formula & symmetry & theory & remark & top optical phonon [cm⁻¹] & lab value \\
\hline
NdZnSbO & P4/nmm, #129 & HSEsol & without LO-TO splitting & 454 & - \\
Gd2WO6 & P2_12_12_1, #19 & r2SCAN+U & without LO-TO splitting & 834 & - \\
löllingite-type RuAs2 & - & hybrid DFT (HSE06) & without LO-TO splitting & 313 & - \\
ordered Mg0.2Zn0.8O & Cmc2_1, #36 & r2SCANh & without LO-TO splitting & 602 & - \\
wurtsalt ZnZrN2 & P3m1 & r2SCANh & without LO-TO splitting & 699 & - \\
V2Te2O9 & Fdd2, #43 & hybrid DFT (HSE06) & without LO-TO splitting & 1064 & - \\
ErCuSe2 & P3m1, #156 & r2SCANh & without LO-TO splitting & 214 & - \\
Mg3FeO4 & C2/m, #12 & r2SCAN+U & without LO-TO splitting & 670 & - \\
monoclinic perovskite BiScO3 & - & hybrid DFT (HSE06) & without LO-TO splitting & 667 & - \\
clinopyroxene MgGeO3 & - & DFT (r2SCAN) & without LO-TO splitting & 858 & highest zone-centre phonon 859 cm⁻¹ (powder, micro-Raman spectroscopy) \\
KLuO2 & R-3m & r2SCANh & without LO-TO splitting & 508 & - \\
chalcopyrite MgSiAs2 & - & r2SCANh & without LO-TO splitting & 400 & - \\
Tl2SeBr4Cl2 & I4/mmm & HSEsol & without LO-TO splitting & 278 & - \\
Pb2TiO4 & Pnma, #62 & hybrid DFT (HSE06) & without LO-TO splitting & 752 & - \\
MnZrO3 & R3c & r2SCAN+U & without LO-TO splitting & 735 & - \\
Sm2MnTiO6 & P2_1/c, #14 & r2SCAN+U & without LO-TO splitting & 670 & - \\
RaSrTi2O6 & P4/mmm, #123 & r2SCANh & without LO-TO splitting & 724 & - \\
Sc3AlO6 & R-3, #148 & hybrid DFT (HSE06) & without LO-TO splitting & 713 & - \\
Ca3VO6 & Cmc2_1, #36 & DFT (r2SCAN) & without LO-TO splitting & 865 & - \\
NaOCN & R3m & HSE06+D3 & without LO-TO splitting & 2319 & - \\
BaSrNiWO6 & F-43m, #216 & r2SCAN+U & without LO-TO splitting & 842 & - \\
Hf15SiO32 & P1, #1 & DFT (r2SCAN) & without LO-TO splitting & 819 & - \\
Mg2Zn3SeS4 & Cmc2_1, #36 & DFT (r2SCAN) & without LO-TO splitting & 364 & - \\
wurtzite ZnO & P6_3mc, #186 & HSEsol & without LO-TO splitting & 566 & highest zone-centre phonon 551.7 cm⁻¹ (single crystal, 10 K, inelastic neutron scattering) \\